crystal; symmetry; case; method; remark; theoretical VBM–CBM gap [eV]; experiment
SnGe; F-43m; (110) surface, 10.8 Å film, hydrogen-capped; DFT-LDA; -; 0.39; -
B2 CsCl; -; -; GGA-PBEsol; -; 5.22; band gap = 8.3 eV (CsCl type, mostly low-temperature values)
(010)-oriented ScInN2 surface; C2/m, monoclinic; 4.9 Å thick layer; GGA-PBE; -; 0.00; -
TlIn2P3; P3m1; (11-20) surface, 6.3 Å film; r2SCAN meta-GGA; -; 0.87; -
baddeleyite (ZrO2); -; (010) face, 7.8 Å thick layer; HSE06 hybrid DFT; doubtful: the cell's symmetry or starting geometry may have kept it from a lower structure; 3.12; bulk ZrO2 (P21/c): band gap = 5.5 eV
Lu2O3; R-3c, rhombohedral; -; HSE06@PBE; -; 6.24; Lu2O3 (Ia-3): band gap = 5.5 eV
Mo4S5Se3; Pm, monoclinic; -; HSE06@PBE; -; 1.11; -
(11-20)-oriented Cd2HgSeTe2 surface; P3m1, trigonal; 9.0 Å thick layer; PBEsol+D3; -; 1.06; -
PtPdSe4; P21/c; (010) surface, 8.9 Å film; GGA-PBE; -; 0.26; -
MgSiN2; -; (110)-oriented film, ~10 Å thick, indexed on the ordered crystal's axes; r2SCAN meta-GGA; -; 3.14; -
3R-MoSe2; R3m, rhombohedral; two-dimensional crystal, 1-layer; HSE06@PBE; doubtful: the step to a band edge, which was taken from another method's bands, may not hold here; 1.98; MoSe2 (R3m): optical gap = 1.54 eV (nanostructure, 1 layer, photoluminescence)
InN; F-43m; (110) surface, 5.3 Å film; PBE+D4; -; 0.58; bulk InN (zincblende, F-43m): band gap = 0.61 eV (direct)
Cd2SSe; P3m1; (11-20) surface, 6.4 Å film; PBE+D3(BJ); -; 1.83; -
LiMg2; R32; -; DFT-LDA; -; 0.00; -
Zr2N2ClBr; R3m; sheet, 1 layer; HSE06 hybrid DFT; -; 2.82; -
CsBa; Pm-3m, cubic; -; GGA-PBEsol; -; 0.00; -
AgBiCr2O8; I-4, tetragonal; -; rVV10+U; -; 1.40; -
SiO2; I-4, tetragonal; -; PBE0@PBE; -; 8.21; SiO2 (amorphous, fused silica): band gap = 8.9 eV
WMoS4; Cm, monoclinic; two-dimensional crystal, 2-layer stack; PBE0@PBE; -; 2.44; WMoS4 (alloy, P63/mmc): optical gap = 1.87 eV (1 layer, reflectance contrast at room temperature)
(110)-oriented cubic K2SiF6 surface; Fm-3m, cubic; 8.6 Å thick layer; GGA-PBEsol; -; 6.86; bulk K2SiF6 (Fm-3m): optical gap = 9.6 eV (powder, 7.3 K, exciton peak in synchrotron VUV luminescence excitation spectrum)
MoSTe; Cm, monoclinic; two-dimensional crystal, 1-layer; HSE06@PBE; -; 1.65; -
Sn3Se2S4; P-1; -; HSE06@PBE; -; 1.85; -
TiMoGe2Si2; C2, monoclinic; -; optB86b-vdW; -; 0.00; -
As2Se3; C2/m, monoclinic; two-dimensional crystal, 4-layer stack; r2SCAN+D4; -; 0.79; bulk As2Se3 (amorphous): optical gap = 1.8 eV (300 K, optical absorption)
CsK3Ag2SbBi; Pm; -; HSE06 hybrid DFT; -; 1.37; -
B2CS; -; two-dimensional crystal; DFT-LDA; -; 1.30; -
(010)-oriented Ga3AlAs3Sb surface; Cm, monoclinic; 8.2 Å thick layer; HSE06@PBE; -; 1.47; -
defect chalcopyrite ZnIn2Te4; -; -; WC; -; 0.84; band gap = 1.4 eV (indirect, photoconductivity)
Ga6Te2SSe3; -; two-dimensional crystal; r2SCAN meta-GGA; -; 2.29; -
Ga2Al2P3As; Pmm2; -; GW (G0W0@PBE); -; 2.03; -
Zr2CSn MAX phase; -; -; GGA-PBEsol; -; 0.00; -
(001)-oriented ε-FeSi surface; -; 6.7 Å thick layer; r2SCAN meta-GGA; doubtful; 0.00; bulk FeSi (P213): band gap = 0.06 eV (electrical transport)